Calculated properties

Within HSE06+D3(BJ), Zr3S2 (I4/mmm) is found to have a volume of 18.2 A^3/atom.

Within PET-OMat-S (machine-learned potential), rhombohedral ZrSrN₂ (R3̄m) is found to have a volume of 14.7 A^3/atom.

Within DFT-LDA, trigonal Ga₂In₂Sb₃As (P3m1) ((0001) in-plane biaxial strain of -1.5%) is found to have a volume of 28.7 A^3/atom.

Within r²SCAN, orthorhombic K₂SICl₃Br₂ (Fmm2) is found to have a volume of 30.2 A^3/atom.

Within r2SCAN+D3(BJ)-ATM, tetragonal Ag₂Ba₂SeTeF₂ (P4mm) is found to have a volume of 23.4 A^3/atom.

Within r2SCAN-L, tetragonal InV₃ (P4/mmm) is found to have a volume of 15.3 A^3/atom.

Within r2SCAN+D3(BJ), orthorhombic MgSiPAs (I2₁2₁2₁) is found to have a volume of 21.7 A^3/atom.

In2Al5As4Bi3 (R3m) (+1.6% uniaxial strain along [1-100]) was studied in MACE-MPA-0 (machine-learned potential), where its volume equals 28.9 A^3/atom.

monoclinic Nb₃Ta₃As₃Sb₂P (C2) was studied in DFT-LDA, where its volume equals 17.8 A^3/atom.

Within r2SCAN+D3(BJ), monoclinic PtSnTi₂Se₈ (P2/m) is found to have a volume of 23.0 A^3/atom.

orthorhombic AgCs₂As (Cmcm) was studied in PET-OMAD-S (machine-learned potential), where its volume equals 35.0 A^3/atom.

Within GGA-PBEsol, tetragonal Mg₂K₂PSb (P4mm) is found to have a volume of 27.6 A^3/atom.

cubic Zn₄AgZr (F4̄3m) was studied in GGA-PBEsol, where its volume equals 15.5 A^3/atom.

Within DFT-LDA, Ag2GeS3 (Cmc21) is found to have a volume of 20.9 A^3/atom. Experimentally, it has a volume of 22.06 Å³/atom (diffraction).

monoclinic PbInTlBr₂I₂ (Cm) was studied in GGA-PBEsol, where its volume equals 37.0 A^3/atom.

rhombohedral AlIn₄N₂Sb₃ (R3m) was studied in GGA-PBEsol, where its volume equals 24.8 A^3/atom.